When TaNb2B4 (space group Immm) is calculated with r²SCAN, the number of electrons in occupied 5d states per Ta atom is 3.9, the normalized first moment of the occupied Ta 5d projected density of states about EF is -4.61 eV, the number of electrons in occupied 4d states per Nb atom is 4.1, the normalized first moment of the occupied Nb 4d projected density of states about EF is -3.47 eV, the number of electrons in occupied 2p states per B atom is 2.5 and the normalized first moment of the occupied B 2p projected density of states about EF is -5.50 eV.
We ran r²SCAN+rVV10 on Ca(SCN)2·4H2O (space group P3_221) and found that its average volume per atom is 11.7 Å3/atom. In the lab, it shows a volume of 12.19 Å³/atom (293 K, diffraction).
We ran r²SCAN on LaRuSn3 (space group Pm-3n) (remark: metallic, and in good metals electrons carry most of the heat) and found that its B/G is 2.56, its longitudinal wave speed cL is 4.16 km s⁻¹, its shear-wave speed cs is 2.11 km s⁻¹, its Debye velocity is 2.36 km s⁻¹, its Debye temperature is 245 K and its glass limit of κ_lat is 0.56 W m-1 K-1.
We ran r²SCAN on BaMg2F7 (space group Cmmm) and found that its average volume per atom is 13.0 Å3/atom.
When CsAc2AgS4 (space group Cmcm) is calculated with r²SCAN+rVV10, the number of electrons in occupied 5p states per Cs atom is 6.0, the centre of gravity of the occupied Cs 5p states with respect to the top of the valence band is -7.58 eV, the number of electrons in occupied 4d states per Ag atom is 9.8, the centre of gravity of the occupied Ag 4d states with respect to the top of the valence band is -3.20 eV, the number of electrons in occupied 6d states per Ac atom is 1.8 and the number of electrons in occupied 5f states per Ac atom is 0.5.
When ZnPO3F (space group P-1) is calculated with r²SCAN+SOC, the magnitude of the valence-band spin splitting is 0.00 meV, the VB spin-splitting coefficient α is 0.00 eV Å, the conduction-band spin splitting is 0.00 meV and the spin-splitting strength α in the conduction band is 0.00 eV Å.
When Ti5O8 (space group P1) is calculated with r²SCAN+U, the nearest-neighbour Ti–O distance is 1.80 Å.
We ran r²SCAN on Ta3V2Ga3 (space group P6_3/mcm) and found that its DOS at the Fermi level is 0.45 per eV per atom.
When Li4CrW3O12 (space group P1) is calculated with HSE, the largest sphere-integrated Cr moment magnitude is 2.42 μB and the largest sphere-integrated W moment magnitude is 0.35 μB.
We ran r²SCAN+rVV10 on C4H8Br2CdO4Pb2 (space group P-1) and found that its E_above_hull is 157 meV per atom, its cohesive energy Ec is 4.04 eV/atom, its density ρ is 4.67 g/cm³ and its ΔEf with SOC is -0.616 eV/atom.
We ran r²SCAN+rVV10 shifted to the HSE06 gap on C7H3NO4Pb (space group P2_1/c) and found that its long-wavelength refractive index is 1.87, its electronic dielectric constant is 3.48, its n at 589 nm is 1.91, its long-wavelength refractive-index anisotropy is 0.160, its birefringence at 589 nm is 0.178 and its Abbe's number is 25.
When Np3AmO8 (space group R-3m) is calculated with r²SCAN, the net magnetization is 1.17 μB per atom.
We ran r²SCAN on CaCuN (space group Cmcm) and found that its r2SCAN band gap before spin-orbit correction is 0.51 eV.
When Sc2Se3 (space group P-3m1) is calculated with r²SCAN, the r2SCAN band gap before spin-orbit correction is 1.48 eV. As measured, Sc2Se3 (Fddd) has a band gap of 2.13 eV.
We ran r²SCAN on Ca3Th2ZrN6 (space group C2/m) and found that its average volume per atom is 15.7 Å3/atom.
We ran r²SCAN+U on Li2CrO2F (space group P-3m1) and found that its density-of-states mass of conduction electrons is 13 m_0, its conduction-band effective DOS at room temperature is 1.2e+21 per cm³, its E(next same-spin CB) − E(lowest CB) is 0.00 eV, its hole eff. mass is 7.0 m_0, its hole density-of-states effective mass is 14 m_0 and its 300 K effective density of valence-band states NV is 1.3e+21 per cm³.